Y₂CoAgO₆ (R-3, no. 148) (at the lattice parameters of Y₂CoCuO₆) was studied in BEEF-vdW (remark: doubtful), where its largest local magnetic moment (spin contribution) equals 0.715 μ_B. CuFeBr2I2 (P1) (-2% biaxial strain in the (010) plane) was studied in DFT-r2SCAN, where its largest local magnetic moment (spin contribution) equals 3.721 μ_B, its elastic strain energy equals 2.006 meV/atom and its direction-averaged in-plane stress σip (positive for tension) equals -0.490 GPa. Within DD-RSH-CAM, CaReF6 (R-3m) is found to have a largest local magnetic moment (spin contribution) of 1.879 μ_B. Ca₂NiO₄ (Fd-3m, no. 227) (at the lattice parameters of Sr₂NiO₄) was studied in DFT-r2SCAN, where its largest local magnetic moment (spin contribution) equals 1.992 μ_B. Within DFT-HSE06, Sn₂MnTe₄ (C2/m, no. 12) (uud state) is found to have a largest local magnetic moment (spin contribution) of 4.207 μ_B. CsKRhF6 (P3m1) (+4.5% shear strain between [0001] and [1-100]) was studied in DFT-HSE06, where its largest local magnetic moment (spin contribution) equals 0.805 μ_B. Within DFT-PBEsol, MnNiV₂O₇ (C2, no. 5) (remark: not the ground state) is found to have a largest local magnetic moment (spin contribution) of 3.814 μ_B. Within DFT-r2SCAN, rhombohedral BiFeO₃ (R3c, no. 161) (under biaxial strain of +1% in the (11-20) plane) is found to have a largest local magnetic moment (spin contribution) of 3.883 μ_B, an elastic strain energy of 1.292 meV/atom and a direction-averaged in-plane stress σip (positive for tension) of 1.632 GPa. Measurements on BiFeO3 (R3c) find an ordered moment of 3.9 μB (for Fe, give or take 0.2, including the spin that spreads onto neighbouring oxygen, at 5 K, by inelastic neutron scattering, on a single crystal). Within PBE0, RbFeGaF₆ (P312, no. 149) (+1.2% shear deformation between [0001] and [1-100]) is found to have a largest local magnetic moment (spin contribution) of 3.635 μ_B. Within DFT-PBEsol, 2H-CuCrO₂ (uudd state) is found to have a largest local magnetic moment (spin contribution) of 2.812 μ_B and an E − E(FM start) of -1.349 meV per Cr atom. As measured, CuCrO2 (R-3m) has an ordered moment of 2.8 μB (single crystal, for Cr, 5 K, neutron diffraction). Within WC, VSe (Cmcm, no. 63) (+3% strain applied along the [010] axis) is found to have a largest local magnetic moment (spin contribution) of 2.054 μ_B. CrSBr (Pmmn, no. 59) was studied in DFT (LDA), where its largest local magnetic moment (spin contribution) equals 2.663 μ_B, its magneto-crystalline anisotropy energy per atom (positive values indicate an easy axis) equals -0.050 meV/atom, its E_MCA/V (easy axis positive) equals -0.390 MJ/m³ and its mL (most magnetic element) equals -0.015 μ_B. Measurements on it find an ordered moment of 3.09 μB (for Cr, at 1.8 K, by neutron diffraction, on a powder). CoCu3 (Pm-3m) (spins up-up-down-down) was studied in AM05, where its largest local magnetic moment (spin contribution) equals 1.275 μ_B and its energy referenced to the solution from a parallel initial spin alignment equals 37.72 meV per Co atom. O (P4₁2₁2, no. 92) (at 2 GPa) was studied in rVV10, where its largest local magnetic moment (spin contribution) equals 0.647 μ_B. Within DFT-HSE06, PuCl3 (P63/mmc) is found to have a largest local magnetic moment (spin contribution) of 4.773 μ_B. MnHg₃Se₄ (P-43m, no. 215) (+1% (111) biaxial strain, out-of-plane dimension fixed) was studied in DFT-HSE06, where its largest local magnetic moment (spin contribution) equals 4.454 μ_B.